DFT results

At the r2SCAN level, Cu3O(BO3)F in P21/c shows a computed direct band gap of 0.53 eV.
According to HSE06, As₄BeGe₂Zn in I4̄, no. 82 has a computed direct band gap of 1.57 eV, a computed band gap with SOC of 1.18 eV, a mass density of 5.09 g cm⁻³ and an energy above the convex hull of competing phases of 11 meV per atom.
At the HSE06 level, CuBe2GaS4 in I-4 shows a computed direct band gap of 3.38 eV and a computed band gap with SOC of 3.37 eV.
At the HSEsol level, rock-salt BaO in Fm-3m shows a computed direct band gap of 3.08 eV, a mass density of 6.21 g cm⁻³ and an energy above the convex hull of competing phases of -492 meV per atom. Measurements on it find a smallest direct gap of 3.98 eV (NaCl type, single crystal, 2 K, direct gap at X point) and a density of 6.09 g/cm³ (halite, calculated from molar volume).
At the HSE06 level, As₂F₁₂Pd in P1̄, no. 2 shows a computed direct band gap of 4.30 eV.
According to HSE06, InN₂Y in Pmma, no. 51 has a computed direct band gap of 1.46 eV.
According to HSE06, Ca₃In₂O₆ in Pmc2₁, no. 26 has a computed direct band gap of 3.84 eV, a computed band gap with SOC of 3.84 eV, a mass density of 5.07 g cm⁻³ and an energy above the convex hull of competing phases of 32 meV per atom.
At the HSE06+D3 level, AgAs₂In₃S₂ in P4̄m2, no. 115 shows a computed direct band gap of 0.79 eV, a mass density of 5.42 g cm⁻³ and an energy above the convex hull of competing phases of 43 meV per atom.
According to HSE06, Er2TeO6 in P42/mnm (remark: 4f levels left out) has a computed direct band gap of 4.80 eV.
At the HSE06 level, Mo₂RuTe₄ in P1, no. 1 shows a computed direct band gap of 0.70 eV and a computed band gap with SOC of 0.36 eV.
At the HSEsol level, Rb3Nb(O2)4 in I-42m shows a computed direct band gap of 4.79 eV, a mass density of 4.04 g cm⁻³ and an energy above the convex hull of competing phases of 68 meV per atom.
According to HSE06, samarium niobate in C2/c, no. 15 (remark: 4f levels left out) has a computed direct band gap of 5.41 eV and a computed band gap with SOC of 5.30 eV. As measured, it has a band gap of 4.95 eV (monoclinic fergusonite, powder, UV-vis diffuse reflectance).
At the HSE06+D3 level, thallium indium disulfide-III shows a computed direct band gap of 1.99 eV, a computed band gap with SOC of 0.63 eV, a mass density of 6.93 g cm⁻³ and an energy above the convex hull of competing phases of -28 meV per atom. Experimentally, TlInS2 (monoclinic layered, C2/c) has a smallest direct gap of 2.28 eV (300 K, optical measurements) and a band gap of 2.23 eV (300 K, optical measurements).
According to HSE06, calcium cyanamide in R3̄m, no. 166 has a computed direct band gap of 5.59 eV, a mass density of 2.28 g cm⁻³ and an energy above the convex hull of competing phases of -430 meV per atom. In the lab, it shows a density of 2.29 g/cm³ (trigonal, 293 K).
According to HSE06, Mg₂SSe₂Zn in P2₁, no. 4 has a computed direct band gap of 3.57 eV.
At the r2SCAN+D4 level, Ag(C5H5N)(SCN) in P212121 shows a computed direct band gap of 2.76 eV.
According to HSE06, BiSeTe in C2/m, no. 12 has a computed direct band gap of 1.18 eV and a computed band gap with SOC of 0.42 eV.
At the HSE06 level, 2H-copper gallium oxide shows a computed direct band gap of 3.83 eV. Measurements on CuGaO2 (Pna21) find a band gap of 1.47 eV (powder, diffuse reflectance absorption edge).
According to HSE06, strontium orthostannate in P4₂/ncm, no. 138 has a computed direct band gap of 4.57 eV and a computed band gap with SOC of 4.57 eV. Measurements on Sr2SnO4 (Cmce) find an optical gap of 4.6 eV (roughly, at an unstated temperature, by optical absorption).
According to HSE06, C₄Ga₄Ge in P6₃mc, no. 186 has a computed direct band gap of 2.38 eV and a computed band gap with SOC of 1.50 eV.
According to HSE06, tetragonal lanthanum fluoride selenide has a computed direct band gap of 1.99 eV. Experiment gives it a band gap of 2.3 eV (powder, diffuse reflectance).
At the HSE06 level, Rb2Zn5Sb4 in Cmcm shows a computed direct band gap of 0.64 eV and a computed band gap with SOC of 0.00 eV.
At the r2SCAN+U level, B-site ordered inverse spinel NFO in P4₁22, no. 91 shows a computed direct band gap of 2.45 eV.
At the HSE06 level, Cd₂HgSeTe₂ in Cmc2₁, no. 36 shows a computed direct band gap of 1.01 eV and a computed band gap with SOC of 0.78 eV.